Within r2SCAN+rVV10, the (100) surface of La3GaO6 (space group Cmc21) is found to have a semi-local DFT ionization potential (IP) of 2.80 eV and an E_vac − E_CBM (semilocal DFT) of -1.60 eV.
HfNF (space group P21/c, no. 14) was studied in r2SCAN, where its heat of formation equals -2.87 eV/atom.
Within r2SCAN, Mg4Pt2AlSi (space group P-6m2) is found to have a net spin moment of 0.00 μB per atom.
Sr8PtSi2O14 (space group C2, no. 5) was studied in a search for surface states (r2SCAN) (remark: may differ on a face or cut of like energy), where its theoretical surface E_g with a semi-local functional equals 2.63 eV.
the Mn-Au compound MnAu (space group P4/mmm, no. 123) was studied in r2SCAN, where its modulus of elasticity in shear equals 38 GPa and its Young modulus equals 104 GPa.
Within r2SCAN+rVV10, the ThFe2SiC (112) surface (space group Cmcm, no. 63) (NSP calculation) is found to have an E_vac − E_F of 3.70 eV.
the Na2MgSiO4 (010) surface (space group Pc, no. 7) was studied in G0W0 from r2SCAN, with the vacuum from r2SCAN (remark: about 0.4 eV less on a face of like energy), where its depth of the G0W0 quasiparticle conduction band edge below the vacuum level equals 0.49 eV and its ionisation energy of the most stable surface (G₀W₀) equals 7.89 eV.
The (11-1) face of IrVO5 (iridium vanadium oxide) (space group C2/c, no. 15) was studied in r2SCAN, where its surface energy γ equals 0.77 J m⁻².
The (001) face of Y-Ni-Zn compound YNi9Zn2 (space group P4/mbm, no. 127) was studied in r2SCAN, where its ΔE_ads of undissociated H2S at the r²SCAN level equals -0.92 eV.
Within r2SCAN, the (101) face of LaIrGe3 (lanthanum iridium germanide) (space group I4mm, no. 107) is found to have a surface energy γ of 1.18 J m⁻².
Within HSE06, Ga4SnC4 (space group P63mc) is found to have a theoretical lowest direct bandgap of 1.88 eV and a bandgap calculated with spin–orbit coupling (SOC) of 1.33 eV.
Within r2SCAN, ordered RhGa0.5Al0.5 (space group Fm-3m, no. 225) is found to have a net spin moment of 0.00 μB per atom.
Within r2SCAN, the Co-Ga-Al compound CoGaAl (space group Pmmm, no. 47) is found to have a heat of formation of -0.28 eV/atom.
the Zr-Mo-In compound Zr2MoIn (space group Fm-3m, no. 225) was studied in r2SCAN, where its net spin moment equals 0.00 μB per atom.
Within r2SCAN, NdFe2Ge2 (neodymium iron germanide) (space group I4/mmm, no. 139) (remark: 4f moments left out) is found to have a maximum atomic magnetic moment μ_max of 2.82 Bohr magnetons, a μ_0M_s of 0.71 T, an abs(P(E_F)) of 28 % and an energy of the lowest non-ferromagnetic order relative to the ferromagnetic state of 22 meV per magnetic atom. When it is measured, the saturation moment per atom is 0.64 μB (in a saturating field, along c, 2 K, SQUID magnetisation at 55 kOe).
The (011) surface of YPdCu (space group Cmcm) was studied in r2SCAN, where its surface energy γ equals 1.18 J m⁻².
The (10-17) surface of NiCu6 (space group R-3m) was studied in r2SCAN (remark: on (10−17), next to Cu and Ni), where its E_FS(H2 dissociation, adjacent fragments, r²SCAN) equals -1.02 eV.
YbF2 (space group Fm-3m) (no spin) was studied in PBE0, where its theoretical lowest direct bandgap equals 2.73 eV and its volumetric mass density equals 7.91 g cm⁻³. In the lab, YbF2 (Fm-3m) shows a density of 7.985 g/cm³ (293 K).
A dilute Cu solute in Ta4Nb2C5 (space group C2/m) was studied in r2SCAN, where its Cu solution enthalpy equals 2.60 eV, its E_sol(Cu) at the solubility limit equals 2.60 eV, its ΔV_rel(Cu) equals 8.2 Å3 and its ΔH_sol(saturation) − ΔH_sol(elemental reference) equals 0.00 eV.
Within an optimally tuned hybrid (PBE-based, with a spin-orbit correction), Mg2AuInTe4 (magnesium gold indium telluride) (space group I-42m, no. 121) is found to have a theoretical band gap indirectness (E_dir − E_g) from the optimally tuned hybrid of 0.00 eV.
Within r2SCAN, the W-Ru compound WRu7 (space group P-6m2, no. 187) is found to have a degree of elongation of the equilibrium particle shape of 1, an equilibrium crystal shape (ECS) flatness of 1.03, a fraction of the Wulff shape covered by the predominant {hkl} family of 34 %, an average surface energy γ_avg of the Wulff particle of 3.09 J m⁻², a formation energy E_f of 5 nm NPs of 0.295 eV/atom and a sphericity of the equilibrium crystal shape of 0.95.
Cu2MnGeSe4 (space group Pmn21, no. 31) was studied in r2SCAN, where its heat of formation equals -0.46 eV/atom.
Within r2SCAN+U, BaNi2F6 (barium nickel fluoride) (space group P-31m, no. 162) (remark: the magnetic order is undecided) is found to have a net spin moment of 0.44 μB per atom.
ZrSnO4 (space group P2/c) was studied in G0W0 with spin-orbit coupling, where its theoretical band gap equals 5.71 eV.
Within r2SCAN, the (11-21) face of La5Pb3C (lanthanum lead carbide) (space group P63/mcm, no. 193) is found to have a surface energy γ of 0.79 J m⁻².
the Ni-Pt-Al compound NiPtAl2 (space group P4/mmm, no. 123) was studied in r2SCAN, where its volumetric mass density equals 9.77 g cm⁻³, its energy above the convex hull of competing phases equals 64 meV atom⁻¹, its E_coh equals 5.21 eV/atom and its density of states at the Fermi energy equals 0.36 per eV per atom.
TaVO5 (tantalum vanadium oxide) (space group Pnma, no. 62) was studied in r2SCAN, where its heat of formation equals -2.83 eV/atom.
Ag2HgSiSe4 (space group I-42m, no. 121) was studied in r2SCAN+rVV10, where its heat of formation equals -0.29 eV/atom.
The (010) face of Y-Hg-Cd compound YHgCd2 (space group Cmcm, no. 63) was studied in r2SCAN, where its surface energy γ equals 0.73 J m⁻².
Within HSE06, Sr2GaSnN (space group P21/m) is found to have a theoretical band gap of 0.00 eV.
Within r2SCAN+rVV10, Ca2CdSe3 (calcium cadmium selenide) (space group Cc, no. 9) is found to have a mean atomic volume of 32.6 A^3/atom.
NdCrO4 (space group I41/amd) was studied in HSE06, where its mean atomic volume equals 14.3 A^3/atom. In experiments on NdCrO4 (I41/amd), the volume is 14.22 Å³/atom (diffraction).